DFT results

Crystal	Symmetry	measured	Theory	Result
bismuth niobium oxide BiNbO4	I41/a	BiNbO4 (P-1): volume = 13.55 Å³/atom (diffraction)	PET-MAD-S 1.6 (machine-learned potential)	average volume per atom 13.3 A^3/atom
MgCl2	P63mc	MgCl2 (R-3m): band gap = 9.2 eV	rev-vdW-DF2	computed E_gap 5.39 eV